Calculated properties

Q: What does DFT (PBEsol) give for MnFeTe2 (P-3m1) (-0.5% biaxial strain in the (0001) plane)?
A: The theoretical band gap is 0.00 eV.

Task: estimate the DFT (PBEsol) result for Mn3TeO6 (R-3) (+0.5% uniaxial strain along [11-20]).
Answer: theoretical band gap 0.00 eV
In the lab, unstrained Mn3TeO6 (R-3) shows a band gap of 2.6 eV (powder, UV-vis diffuse reflectance).

Q: What does DFT (PBEsol) give for rhombohedral ordered LiTa0.5Nb0.5O3 (R3) ((11-20) biaxial strain, ε = -0.75%)?
A: The mean electron effective mass is 1.11 electron masses.

Task: estimate the PET-OMAD-S (machine-learned potential) result for wurtzite MgO (ε_biax = +2% in the (10-10) plane, all other strains zero).
Answer: lowest optical phonon at the zone centre (negative if imaginary) 178.8 cm⁻¹

Task: estimate the DFT (r2SCAN) result for trigonal SnInCu (P3m1).
Answer: density of states within about 0.2 eV of the Fermi level 0.313 states/eV per atom and mean Fermi velocity 11.40 10⁵ m/s

Q: What does DFT (PBE) give for LaYAlGaO6 (R3) (+3% biaxial strain in the (0001) plane, other dimensions held)?
A: The mean distance to the nearest neighbour is 2.054 Å, the shortest distance from La to its first shell of neighbours is 2.419 Å and the longest distance from La to its first shell of neighbours is 2.419 Å.

Task: estimate the DFT (r2SCAN) result for HfGeO4 (P-421m).
Answer: hole mass (harmonic mean over directions) 1.884 m_e

Q: What does PET-OMat-S (machine-learned potential) give for YInN2 (R-3m)?
A: The lowest optical phonon at the zone centre (negative if imaginary) is 106.1 cm⁻¹.

Q: What does DFT (PBEsol) give for tetragonal ZnBa2N2 (I4/mmm) ((100) biaxial strain, ε = -3%)?
A: The energy relative to the unstrained cell is 15.83 meV/atom and the mean in-plane stress, positive in tension is -3.844 GPa.

Q: What does PET-OMat-S (machine-learned potential) give for monoclinic Li2N2S3O3 (C2)?
A: The volume is 14.8 Å³ per atom.

Task: estimate the DFT (r2SCAN) result for Hf2ZrTiSi4 (Pm).
Answer: formation energy -0.86 eV per atom

Task: estimate the DFT (PBE) result for monoclinic NiPtGeSi (Pm).
Answer: formation energy -0.48 eV per atom